Calculated properties

Q: What does SevenNet-l3i5 (machine-learned potential) give for GdS in Fm-3m (remark: not the ground state)?
A: The cell volume per atom is 22 Å^3/atom.

Q: What does SevenNet-l3i5 (machine-learned potential) give for Ag2O3 in Fdd2?
A: The cell volume per atom is 13 Å^3/atom.
Experimentally, Ag2O3 (Fdd2) has a volume of 12.36 Å³/atom (diffraction).

Q: What does PBE give for ZnMg3Cd2O6 in Cm?
A: The cell volume per atom is 14 Å^3/atom.

Q: What does r²SCAN+rVV10 give for ordered IrAl0.5Ga0.5 in P4/mmm?
A: The cell volume per atom is 14 Å^3/atom.